First-principles data

- FeMn in Pm-3m, No. 221, +3% [111] uniaxial strain: DFT-PBEsol V/N 11 Å^3/atom
- ordered PbS0.5Se0.25Te0.25 in Cmmm, No. 65, +1% [010] uniaxial strain: DFT-PBEsol V/N 29 Å^3/atom
- Al6InPAs6 in Imm2, No. 44: GFN1-xTB (tight binding) V/N 22 Å^3/atom
- HgPbTe2 in R-3m, No. 166: DFT-PBEsol V/N 30 Å^3/atom
- cementite (iron carbide), -2% [001] uniaxial strain: SevenNet-0 (machine-learned potential) V/N 9 Å^3/atom; vs experiment: unstrained Fe3C (Pnma): volume = 9.68 Å³/atom (160 K, diffraction)
- GeSi2C2 in R3m, No. 160: PET-OMAD-S (machine-learned potential) V/N 12 Å^3/atom
- Al5InSb6 in P31m, No. 157, biaxially strained by +2.4% in the (10-10) plane: AM05 V/N 32 Å^3/atom
- MnFeCo6 in P4/mmm: MEAM (force field) V/N 11 Å^3/atom